## ScOF (Pmmn)
r²SCAN+D4 results
atomic volume: 11.6 A^3/atom
experiment: ScOF (P21/c): volume 11.46 Å³/atom (diffraction)

## Au2Be (I4/mmm, No. 139)
DFT (PBE) results
atomic volume: 14.6 A^3/atom

## Hf4Rh4Hg3 (I4mm)
r²SCAN+rVV10 results
atomic volume: 18.4 A^3/atom

## TmCuIn (P-62m, No. 189)
r2SCAN meta-GGA results
atomic volume: 20.2 A^3/atom

## Ba2Th3Ge4 (P-3m1)
r2SCAN meta-GGA results
atomic volume: 35.3 A^3/atom

## Cs2Rh3Pb5 (R-3m, No. 166)
DFT (PBE) results
atomic volume: 32.3 A^3/atom

## Li2Sr2Ta3O10 (I4/mmm, No. 139)
r2SCAN meta-GGA results
atomic volume: 12.2 A^3/atom

## Ce2BiN2 (I4/mmm, No. 139)
r2SCAN meta-GGA results
atomic volume: 21.7 A^3/atom